Calculated properties

With DFT (PBE), we obtain for MnCoNiPb [No. 216] a lowest Γ-point phonon frequency excluding acoustic modes (imaginary reported as negative) of 157.2 1/cm.
Calculations on KIn$_2$CAs [No. 99] with TPSS yield a V/N of 26.8 Å³ per atom.
With Tersoff (force field), we obtain for a sheet of BN (+0.75% biaxial strain in its plane) a lowest Γ-point phonon frequency excluding acoustic modes (imaginary reported as negative) of 887.3 1/cm.
With DFT (LDA), we obtain for Ge$_2$ZrTiO$_6$ [No. 99] a calculated electronic band gap of 1.37 eV.
With DFT (PBE), we obtain for LiBaP [No. 189] ((0001) biaxial strain, ε = +2.4%) a calculated minimum direct band gap of 0.717 eV.
With PBE+SOC, we obtain for cubic ZrC an electronic DOS in a window of about ±0.2 eV centered on the Fermi energy of 0.150 states/eV per atom and an avg. Fermi velocity v$_F$ of 5.407 10⁵ m/s.
With MACE-MPA-0 (machine-learned potential), we obtain for MoSn$_2$S$_6$ [No. 12] (remark: doubtful: it includes the strain energy of another functional's geometry) a ΔE$_f$ of -0.38 eV atom⁻¹.
Calculations on a 2D sheet of GaS (uniaxial strain of +1% in the sheet plane, transverse to the shortest primitive vector) with RPBE (remark: without LO-TO splitting) yield a top zone-centre optical mode of 345 1/cm.
Calculations on HfZrNb2N4 [P2/m] (+1.6% biaxial strain in the (001) plane, other dimensions held) with DFT (PBE) yield a calculated electronic band gap of 0.00 eV.
Calculations on W$_2$GeSiO$_8$ [No. 35] with SevenNet-l3i5 (machine-learned potential) yield a Voigt–Reuss–Hill shear modulus of 101.2 GPa, a Young's modulus (Voigt–Reuss–Hill average) of 264.4 GPa, a polycrystalline Poisson's ratio ν (Hill average) of 0.306, a longitudinal sound velocity v$_l$ (polycrystalline) of 6.807 km s⁻¹, a polycrystalline transverse sound velocity of 3.601 km s⁻¹ and a Debye temperature Θ$_D$ from the average sound velocity of 546.1 K.
With DFT (r2SCAN), we obtain for MoCr2Si6 [C222] (remark: doubtful: it includes the strain energy of another functional's geometry) a ΔE$_f$ of -0.27 eV atom⁻¹.
In experiments on Ni3Fe (Pm-3m), the volume is 11.14 Å³/atom (diffraction). Calculations on L12 Ni$_3$Fe with DFT (LDA) yield a V/N of 10.3 Å³ per atom.
When unstrained CdTeMoO6 (tetragonal, P-421m) is measured, the band gap is 3.59 eV. With HSE06@PBE, we obtain for CdTeMoO$_6$ [No. 113] ((001) biaxial strain, ε = -1.5%) a calculated minimum direct band gap of 4.630 eV.
Calculations on ScCu$_2$GaO$_4$ [No. 10] (keeping the ScCu$_2$InO$_4$ lattice) with PBE+U yield a calculated electronic band gap of 1.20 eV.
With DFT (r2SCAN), we obtain for HfPtNi2Si4 [Pm] a ⟨d$_{NN}$⟩ (Hf site, 16-fold coordination) of 3.059 Å.
Calculations on a sheet of MoSSe with HSE06@PBE yield a calculated electronic band gap of 2.30 eV.